Q: What does r2SCAN give for Ni3P (Cmcm)?
A: The V/N is 10.7 Å3/atom.
Experiment gives Ni3P (I-4) a volume of 10.98 Å³/atom (diffraction).

Task: estimate the r2SCAN+U result for tetragonal CrGeNbO₆ (#102) (remark: without LO-TO splitting).
Answer: highest optical phonon frequency at Γ 838 1/cm